First-principles data

When CsCu2Br3 (Cmcm) is measured, a = 9.871, b = 12.348, c = 5.813 Å (diffraction, on the paper's own axes). With DFT (PBE), we obtain for orthorhombic CsCu₂Br₃ (space group Cmcm) a cell length a of 10.66 Å, a length of lattice vector b of 13.72 Å, a lattice parameter c of 5.329 Å, a crystallographic density Dx of 4.255 g/cc, a mean nearest-neighbor separation of 2.680 Å and a minimum first-shell coordination distance d_min of Cs of 3.727 Å.
As measured, unstrained Ge3N4 (α, P31c) has a = 8.202, c = 5.941 Å and a density of 5.25 g/cm³. With DFT (PBEsol), we obtain for alpha-germanium nitride (+1.2% uniaxial strain along [0001]) a cell length a of 8.204 Å, a lattice parameter c of 6.020 Å, a crystallographic density Dx of 5.185 g/cc, a mean nearest-neighbor separation of 1.839 Å, a minimum first-shell coordination distance d_min of Ge of 1.834 Å and a largest Ge–ligand distance in the first coordination shell of 1.858 Å.
Calculations on WMoN2 (space group P-3m1) (+3% uniaxial strain along [1-100]) with DFT (PBEsol) yield a cell length a of 2.891 Å, a lattice parameter c of 5.654 Å, a crystallographic density Dx of 12.73 g/cc, a mean nearest-neighbor separation of 2.171 Å, a minimum first-shell coordination distance d_min of N of 2.169 Å and a largest N–ligand distance in the first coordination shell of 2.187 Å.
With DFT (PBEsol), we obtain for monoclinic AgCrHfS₄ (space group P2/m) (-0.8% uniaxial strain along [100]) a cell length a of 5.958 Å, a length of lattice vector b of 3.543 Å, a lattice parameter c of 6.374 Å, a crystallographic density Dx of 5.760 g/cc, a mean nearest-neighbor separation of 2.453 Å and a minimum first-shell coordination distance d_min of Hf of 2.500 Å.
Calculations on monoclinic Ge₂ZrTiO₈ (space group P2) (-1.5% biaxial strain in the (001) plane) with DFT (r2SCAN) yield a cell length a of 5.288 Å, a length of lattice vector b of 5.307 Å, a lattice parameter c of 5.593 Å, a crystallographic density Dx of 4.946 g/cc, a mean nearest-neighbor separation of 1.883 Å and a minimum first-shell coordination distance d_min of Ge of 1.842 Å.
With DFT (r2SCAN), we obtain for trigonal GeSi₁₁ (space group P3m1) a cell length a of 3.841 Å, a lattice parameter c of 19.07 Å, a crystallographic density Dx of 2.601 g/cc and a mean nearest-neighbor separation of 2.358 Å.
Calculations on trigonal YAl₄BN₆ (space group P3m1) with DFT (PBE) yield a cell length a of 3.150 Å, a lattice parameter c of 15.41 Å, a crystallographic density Dx of 3.657 g/cc, a mean nearest-neighbor separation of 1.854 Å, a minimum first-shell coordination distance d_min of B of 1.504 Å and a largest B–ligand distance in the first coordination shell of 1.504 Å.
Calculations on monoclinic Al₆AsP₂Sb₃ (space group Cm) (+1.6% uniaxial strain along [001]) with DFT (PBE) yield a cell length a of 7.227 Å, a length of lattice vector b of 12.44 Å, a lattice parameter c of 7.365 Å, a crystallographic density Dx of 3.544 g/cc, a mean nearest-neighbor separation of 2.493 Å and a minimum first-shell coordination distance d_min of P of 2.412 Å.
With DFT (PBE), we obtain for hexagonal SiSn (space group P6₃mc) a cell length a of 4.276 Å, a lattice parameter c of 7.042 Å, a crystallographic density Dx of 4.372 g/cc, a mean nearest-neighbor separation of 2.622 Å, a minimum first-shell coordination distance d_min of Si of 2.622 Å and a largest Si–ligand distance in the first coordination shell of 2.636 Å.
With DFT (PBE), we obtain for orthorhombic NdOCl (neodymium oxychloride) (space group Cmme) (-2% uniaxial strain along [100]) a cell length a of 5.548 Å, a length of lattice vector b of 5.700 Å, a lattice parameter c of 7.034 Å, a crystallographic density Dx of 5.843 g/cc, a mean nearest-neighbor separation of 2.583 Å and a minimum first-shell coordination distance d_min of O of 2.330 Å.
Calculations on monoclinic MoWTe₄ (space group C2/m) (+3.6% uniaxial strain along [010]) with rev-vdW-DF2 yield a cell length a of 28.60 Å, a length of lattice vector b of 3.663 Å, a lattice parameter c of 6.075 Å, a crystallographic density Dx of 8.438 g/cc, a mean nearest-neighbor separation of 2.725 Å and a minimum first-shell coordination distance d_min of W of 2.725 Å.
Calculations on orthorhombic Pd₂InSb (space group Pmma) (+2% biaxial strain in the (010) plane) with DFT (PBE) yield a cell length a of 5.739 Å, a length of lattice vector b of 4.053 Å, a lattice parameter c of 7.250 Å, a crystallographic density Dx of 8.851 g/cc, a mean nearest-neighbor separation of 2.770 Å and a minimum first-shell coordination distance d_min of Sb of 2.762 Å.